Computed values

DFT (r2SCAN) predicts that a (10-10)-oriented surface of hexagonal EuHgPb (P63mc) (d_slab = 4.3 Å) has a theoretical VBM–CBM gap of 0.00 eV.
hybrid DFT (HSE06) gives a substitutional Bi impurity at the Ge site in cubic Cu7Ge (Fm-3m) (1 out of 4) (remark: doubtful: it includes the strain energy of another functional's geometry) a substitutional energy of 1.09 eV.
hybrid DFT (HSE06) predicts that a (001)-oriented surface of tetragonal Ti2Rh3 (I4/mmm) (d_slab = 14.9 Å) has a WF of 4.18 eV.
rev-vdW-DF2 gives hexagonal GeI2 (P63mc) a V/N of 37.3 A^3/atom. As measured, GeI2 (P-6m2) has a volume of 32.94 Å³/atom (diffraction).
TASK gives a (110)-oriented surface of orthorhombic K2Pd3Te4 (Fmmm) (d_slab = 11.4 Å) (remark: doubtful) a WF of 3.99 eV.
rMS-RPBEl gives triclinic ordered Zn0.5Cd1.5GaNO2 (P1) a theoretical VBM–CBM gap of 0.55 eV.
r2SCAN+SOC predicts that orthorhombic Cs2TaBrCl3I2 (Fmm2) has a mixing energy relative to Cs2TaCl4I2 and Cs2TaBr4I2 in the I4/mmm structure of 0.907 meV atom⁻¹.
DFT (r2SCAN) gives V7SiAl4C4 (Aem2) (far pair) a DOS within ~0.4 eV of EF of 0.524 states/eV per atom and a pair association energy (negative favors association) of -0.050 eV.
rVV10 predicts that alpha-CuP2O4H4 has a maximum spin magnetic moment on a single atom of 0.660 μB.
DFT-LDA predicts that a (110)-oriented surface of tetragonal Y2NiIn (P4/mmm) (d_slab = 12.0 Å) (remark: doubtful: it includes the strain energy of another functional's geometry) has a surface energy σ of 1.15 J/m^2.
DFT-LDA predicts that the (11-20) surface of MgCd2STe2 (P3m1) (8.8 Å film) (remark: doubtful: it includes the strain energy of another functional's geometry) has a surface energy σ of 0.38 J/m^2.
MACE-MPA-0 (machine-learned potential) predicts that monoclinic Ta2MoGe2Si4 (C2) has a lowest zone-center optical phonon frequency (negative if imaginary) of 119.5 1/cm.
DFT (r2SCAN) predicts that trigonal Mg5Pd (P31m) has a DOS within ~0.4 eV of EF of 0.364 states/eV per atom.
hybrid DFT (HSE06) predicts that a neutral missing O atom in monoclinic K2MoO2S2 (C2/c) (calculated in a cell of 28 atoms) has an average nearest-neighbor outward relaxation at the defect site of 0.219 Å and a maximum displacement of a host atom from its unrelaxed position of 1.367 Å.
hybrid DFT (HSE06) gives Si substituting for Ir in IrN2 (P21/c) (1 in 12) a theoretical largest energy gap near the Fermi level of 0.572 eV and a theoretical HOMO-LUMO gap of 0.000 eV.
DFT (PBEsol) gives a neutral missing As atom (site 3 of 3) in orthorhombic Al7P2As5 (Imm2) (28-atom cell, chemical potentials of the pure elements) a ΔEf of 3.79 eV.
vdW-DF-C09 gives monoclinic ordered MoSe0.5Te1.5 (C2/m) a theoretical VBM–CBM gap of 0.61 eV.
DFT (PBEsol) predicts that triclinic Sn3Te2S2 (P-1) has a DOS within ~0.4 eV of EF of 0.365 states/eV per atom.
DFT (r2SCAN) gives a neutral Al-on-Ag antisite (next to 2 Ag, 6 Al and 4 Co) in Co3Ag2Al3 (C2) (32-atom cell, from the pure elements) a ΔEf of -0.52 eV.
hybrid DFT (HSE06) gives monoclinic Zr3US4Se4 (Pm) a magnetization M of 0.17 Bohr magnetons per atom.
rVV10 predicts that a freestanding sheet of monoclinic TaSn2S4Se2 (Cm) (layer count 2) has a theoretical VBM–CBM gap of 0.00 eV.
DFT (r2SCAN) predicts that the (110) surface of TaN (I41md) (9.2 Å film) has an ionization energy of 3.13 eV.
SevenNet-l3i5 (machine-learned potential) gives orthorhombic YScN2 (Pmmm) an E_f of -1.78 eV atom⁻¹.
DFT-LDA gives a (010)-oriented surface of orthorhombic Sr2IrAuIn4 (Amm2) (d_slab = 4.5 Å) (remark: doubtful) a DOS within ~0.2 eV of EF of 0.566 states/eV per atom.
hybrid DFT (HSE06) predicts that a substitutional Ga impurity at the Zn site (site 1 of 2) in triclinic Cd4Zn2STe5 (P1) (1 out of 6) has a theoretical largest energy gap near the Fermi level of 1.095 eV and a theoretical HOMO-LUMO gap of 0.000 eV.
DFT (PBEsol) predicts that In5Al2Sb7 (P1) has a theoretical HOMO-LUMO gap of 0.044 eV.
MACE-MPA-0 (machine-learned potential) gives cubic ordered Hf0.75Zr0.25TiMnRu (P-43m) an E_f of -0.45 eV atom⁻¹.
rMGGAC gives a (110)-oriented surface of monoclinic Mg2HfO4 (C2/m) (d_slab = 12.6 Å) an electron affinity of 1.91 eV.
DFT (r2SCAN) gives monoclinic CuCrGeS4 (C2/m) a maximum spin magnetic moment on a single atom of 2.746 μB.
DFT (r2SCAN) predicts that orthorhombic TaMoB (Cmcm) has a theoretical VBM–CBM gap of 0.00 eV.
DFT (PBEsol) predicts that monoclinic Ba2Sr3SnS6 (C2) (remark: doubtful) has a CBM effective mass of 0.44 m₀.
PBEsol+U gives a substitutional Cr impurity at the Ni site in wolframite-type NiMoO4 (P2/c) (1 out of 4) (remark: not the ground state; doubtful) a net magnetic moment of the simulation cell (spin only) of 2 μB and a maximum spin magnetic moment on a single atom of 2.935 μB.